α-Sr2GeN2: theory against experiment

### Volume
| source | value | notes |
|---|---|---|
| r2SCAN | 18.65 Å³/atom | calculated |
| measured | 18.74 Å³/atom | diffraction |